{"formula": "YbNi4P2", "sg": "P4_2/mnm, No. 136", "xc": "HSE06 hybrid DFT", "density of states within about 0.4 eV of the Fermi level [states/eV per atom]": 0.512}
{"formula": "Fe2ZnAl", "sg": "I4/mmm", "case": "neutral Fe vacancy, 36-atom cell", "xc": "DFT (PBEsol)", "density of states within about 0.4 eV of the Fermi level [states/eV per atom]": 0.727, "spin polarisation near the Fermi level [%]": -53.84, "net spin moment of the cell [μB]": 34.18, "largest spin moment on one atom [μB]": 2.222}
{"formula": "Hf10VSnSb4", "sg": "C2, No. 5", "case": "P-for-Sb substitution (P_Sb), substituted fraction x = 1/8", "xc": "optB86b-vdW", "remark": "doubtful: it includes the strain energy of another functional's geometry", "substitution energy [eV]": -0.8}
{"formula": "(110) HfFeRhAl surface", "sg": "F-43m, No. 216", "case": "thickness t = 4.3 Å", "xc": "HSE06 hybrid DFT", "computed band gap [eV]": 0.0}
{"formula": "C2N2H5Cl", "sg": "Cmc2_1, No. 36", "case": "2D form, number of layers: 2", "xc": "HSE06+D3", "cleavage energy [J/m2]": 0.2}
{"formula": "Ag6Cu", "sg": "R-3m", "case": "(11-20) surface, 7.1 Å film", "xc": "WC", "remark": "doubtful: it includes the strain energy of another functional's geometry", "surface energy [J/m2]": 1.4}
{"formula": "Ba3W2O9", "sg": "R-3c, No. 167", "case": "Na-for-Ba substitution (Na_Ba), substituted fraction x = 1/6", "xc": "r²SCAN+D3(BJ)-ATM", "remark": "doubtful: it includes the strain energy of another functional's geometry", "substitution energy [eV]": 5.6}
{"formula": "(110) Y4ScSe4 surface", "sg": "I4/m, No. 87", "case": "thickness t = 18.5 Å", "xc": "HSE06 hybrid DFT", "remark": "doubtful: it includes the strain energy of another functional's geometry", "surface energy [J/m2]": 0.7}
{"formula": "(101) AgAl6 surface", "sg": "I4/mmm, No. 139", "case": "thickness t = 8.6 Å", "xc": "r2SCAN meta-GGA", "work function [eV]": 3.9}
{"formula": "rhombohedral LAO", "sg": "R-3c, No. 167", "case": "Ca-for-La substitution (Ca_La), substituted fraction x = 1/8", "xc": "MS0", "remark": "doubtful: it includes the strain energy of another functional's geometry", "substitution energy [eV]": 3.7}
{"formula": "Pt2Si", "sg": "P31m", "case": "Pb substituting for Si (site 1 of 2), 1 in 9", "xc": "DFT (PBEsol)", "lattice constant a [Å]": 6.618, "lattice constant c [Å]": 3.555, "mean distance from the doped site to its 9 nearest neighbours [Å]": 2.708, "change in volume per atom [%]": 4.249}
{"formula": "Y4SiPTe2", "sg": "P2/m, No. 10", "xc": "BEEF-vdW", "density of states within about 0.4 eV of the Fermi level [states/eV per atom]": 0.295}
{"formula": "(010) In2AlAs2Sb surface", "sg": "Cm, No. 8", "case": "thickness t = 8.6 Å", "xc": "DFT-LDA", "remark": "doubtful: it includes the strain energy of another functional's geometry", "surface energy [J/m2]": 0.6}
{"formula": "tetragonal cesium strontium chloride", "xc": "MS1", "formation energy [eV/atom]": -2.5}
{"formula": "Mg3CdZn2Te3S3", "sg": "Pm, No. 6", "xc": "DFT (PBEsol)", "volume [Å³/atom]": 26}
{"formula": "CrRh3", "sg": "I4/mmm, No. 139", "xc": "DFT (PBEsol)", "density of states within about 0.2 eV of the Fermi level [states/eV per atom]": 1.166, "mean Fermi velocity [10⁵ m/s]": 3.798, "spin polarisation near the Fermi level [%]": 16.37, "largest spin moment on one atom [μB]": 1.375}
{"formula": "LaY3O6", "sg": "Cm, No. 8", "xc": "HSE06 hybrid DFT", "computed band gap [eV]": 5.5}
{"formula": "(001) cobalt aluminide surface", "sg": "P2_13, No. 198", "case": "thickness t = 4.5 Å", "xc": "DFT (PBEsol)", "density of states within about 0.2 eV of the Fermi level [states/eV per atom]": 0.671}
{"formula": "beta1-Cu3Al", "sg": "Fm-3m, No. 225", "case": "Mo-for-Al substitution (Mo_Al), substituted fraction x = 1/8", "xc": "r2SCAN meta-GGA", "substitution energy [eV]": 2.9}
{"formula": "Cd5SSe4", "sg": "I-4", "case": "neutral Cu interstitial, 30-atom cell, from the pure elements", "xc": "vdW-DF3-opt1", "remark": "doubtful: it includes the strain energy of another functional's geometry", "formation energy [eV]": 1.7}
{"formula": "chalcopyrite zinc tin arsenide", "case": "Mo-for-Zn substitution (Mo_Zn), substituted fraction x = 1/8", "xc": "DFT (PBEsol)", "substitution energy [eV]": 2.2}
{"formula": "CuAsO4", "sg": "I4_1md, No. 109", "xc": "SevenNet-l3i5+D3(BJ) (machine-learned potential)", "shear modulus (Hill average) [GPa]": 60.03, "Young's modulus (Hill average) [GPa]": 162.9, "elastic constant C11 [GPa]": 303.4, "elastic constant C12 [GPa]": 47.60, "elastic constant C13 [GPa]": 177.6, "elastic constant C33 [GPa]": 419.4}
{"formula": "Ti2Fe", "sg": "I4/mmm", "case": "(110) surface, 10.4 Å film", "xc": "r2SCAN meta-GGA", "mean distance to the nearest neighbour [Å]": 2.455, "distance between the film's outermost nuclei [Å]": 8.336, "shortest distance between two atoms [Å]": 2.411}
{"formula": "huanzalaite (magnesium tungsten oxide)", "case": "Na-for-Mg substitution (Na_Mg), substituted fraction x = 1/4", "xc": "M08-SO", "remark": "doubtful", "computed widest gap near the Fermi level [eV]": 3.963, "measured": "undoped MgWO4 (wolframite, monoclinic, P2/c): band gap 4.06 eV"}
{"formula": "actinium oxychloride", "sg": "P4/nmm, No. 129", "case": "neutral Ac vacancy defect (Vac_Ac), supercell of 24 atoms", "xc": "r2SCAN meta-GGA", "computed widest gap near the Fermi level [eV]": 3.869, "computed gap between filled and empty levels [eV]": 0.212}
{"formula": "PtSbAs", "sg": "P21/c", "case": "(001) surface, 6.3 Å film", "xc": "SevenNet-l3i5 (machine-learned potential)", "surface energy [J/m2]": 0.6}
{"formula": "Ru3FeGa2", "sg": "P4/mmm, No. 123", "case": "Co-for-Fe substitution (Co_Fe), substituted fraction x = 1/4", "xc": "DFT (PBEsol)", "remark": "doubtful", "lattice constant a [Å]": 2.949, "lattice constant c [Å]": 8.948, "mean distance from the doped site to its 8 nearest neighbours [Å]": 2.527, "change in volume per atom [%]": -0.357}
{"formula": "CrAu5", "sg": "Cmmm, No. 65", "case": "Co-for-Cr substitution (Co_Cr), substituted fraction x = 1/4", "xc": "DFT (PBEsol)", "remark": "doubtful: it relaxed to a cell whose proportions differ from the given one's by over 8%", "density of states within about 0.4 eV of the Fermi level [states/eV per atom]": 0.513, "spin polarisation near the Fermi level [%]": 27.27, "net spin moment of the cell [μB]": 2.52, "largest spin moment on one atom [μB]": 3.646}
{"formula": "(001) SrNiSi surface", "sg": "P2_13, No. 198", "case": "thickness t = 9.4 Å", "xc": "r2SCAN meta-GGA", "surface energy [J/m2]": 1.2}
{"formula": "TiPd9Al2", "sg": "P4/mmm", "case": "Pt substituting for Pd (site 3 of 4), 1 in 36", "xc": "DFT (PBEsol)", "substitution energy [eV]": -0.1}
{"formula": "(001) Ti3SiC surface", "sg": "Pnma, No. 62", "case": "thickness t = 17.6 Å", "xc": "N12", "remark": "doubtful: it includes the strain energy of another functional's geometry", "surface energy [J/m2]": 2.7}
{"formula": "(10-10) Mg3La3Au2In surface", "sg": "P-62m, No. 189", "case": "thickness t = 13.1 Å", "xc": "DFT (PBEsol)", "work function [eV]": 2.9}